Calculated properties

At the r²SCAN level, CaGaF5 (space group C2/c) shows a calculated minimum vertical gap between the valence and conduction bands of 6.97 eV. At the r²SCAN level, SrYGa₃O₇ (space group Cmm2) shows a calculated minimum vertical gap between the valence and conduction bands of 3.92 eV. According to r²SCAN, Mg(HSeO₃)₂ (space group P2₁/c) has a calculated minimum vertical gap between the valence and conduction bands of 5.04 eV. Measurements on TiO2 (anatase, I41/amd) find a smallest direct gap of 3.5 eV. At the r²SCAN level, ramsdellite TiO2 (space group Pnma) shows a calculated minimum vertical gap between the valence and conduction bands of 3.08 eV. According to r²SCAN+U, NiMnTeO₆ (space group P4₂nm) has a calculated minimum vertical gap between the valence and conduction bands of 0.92 eV and a calculated band-gap energy (incl. SOC) of 0.81 eV. Experiment gives SmSF (P4/nmm) a band gap of 2.53 eV (optical absorption edge). According to r²SCAN, SmSF (space group P4/nmm) (remark: 4f levels left out) has a calculated minimum vertical gap between the valence and conduction bands of 1.65 eV. According to r²SCAN, Ca₅Ta₄O₁₅ (space group P-3c1) has a calculated minimum vertical gap between the valence and conduction bands of 4.29 eV and a calculated band-gap energy (incl. SOC) of 4.14 eV. According to r²SCAN, RbP₄N₇ (space group Pnma) has a calculated minimum vertical gap between the valence and conduction bands of 4.48 eV. At the r²SCAN+rVV10 level, C3H8ON2 (space group Fdd2) shows a calculated minimum vertical gap between the valence and conduction bands of 4.81 eV. At the r²SCAN level, Ba₂Nb₆O₁₅(TeO₃)₂ (space group C2/m) shows a calculated minimum vertical gap between the valence and conduction bands of 2.76 eV and a calculated band-gap energy (incl. SOC) of 2.73 eV. According to r²SCAN, K₂NaTlF₆ (space group Fm-3m) has a calculated minimum vertical gap between the valence and conduction bands of 4.42 eV and a calculated band-gap energy (incl. SOC) of 4.40 eV. In experiments on Pr2O2Te (I4/mmm), the band gap is 2.6 eV (powder, diffuse reflectance). According to r²SCAN, Pr₂O₂Te (space group I4/mmm) (remark: 4f levels left out) has a calculated minimum vertical gap between the valence and conduction bands of 2.63 eV, a calculated band-gap energy (incl. SOC) of 1.93 eV and a calculated direct gap Eg,dir with spin-orbit coupling included of 2.36 eV. At the r²SCAN level, AlSbO₄ (space group I4₁md) shows a calculated minimum vertical gap between the valence and conduction bands of 2.35 eV and a calculated band-gap energy (incl. SOC) of 2.36 eV. At the r²SCAN level, cubic K₂LiAlF₆ shows a calculated minimum vertical gap between the valence and conduction bands of 8.89 eV. According to r²SCAN, MgZnPtO₄ (space group Imma) has a calculated minimum vertical gap between the valence and conduction bands of 1.36 eV and a calculated band-gap energy (incl. SOC) of 1.43 eV. Experiment gives Ba2CaWO6 (I4/m) a band gap of 3.6 eV (powder, diffuse reflectance). At the r²SCAN level, Ba₂CaWO₆ (space group C2/m) shows a calculated minimum vertical gap between the valence and conduction bands of 3.36 eV and a calculated band-gap energy (incl. SOC) of 3.33 eV. At the r²SCAN level, V₂Fe₃Ge₂ (space group R3m) shows a calculated minimum vertical gap between the valence and conduction bands of 0.85 eV. At the r²SCAN+U level, Gd5Mo2O12 (space group P1) shows a calculated minimum vertical gap between the valence and conduction bands of 1.50 eV. At the r²SCAN level, SnGe4O9 (space group C2) shows a calculated minimum vertical gap between the valence and conduction bands of 3.99 eV and a calculated band-gap energy (incl. SOC) of 3.81 eV. According to r²SCAN+rVV10, Rb2P2S6 (space group Immm) has a calculated minimum vertical gap between the valence and conduction bands of 2.00 eV. Measurements on TaO2 (P42/mnm) find a band gap of 0.3 eV (film, spectroscopic ellipsometry). At the r²SCAN level, TaO₂ (space group I4₁/a) shows a calculated minimum vertical gap between the valence and conduction bands of 0.73 eV and a calculated band-gap energy (incl. SOC) of 0.39 eV. According to r²SCAN+rVV10, Ag₃InGa₂Se₆ (space group I-4) has a calculated minimum vertical gap between the valence and conduction bands of 0.68 eV. According to r²SCAN+rVV10, KMgAs (space group P4/nmm) has a calculated minimum vertical gap between the valence and conduction bands of 1.85 eV. At the r²SCAN level, ScCrN₂ (space group R-3m) shows a calculated minimum vertical gap between the valence and conduction bands of 1.73 eV.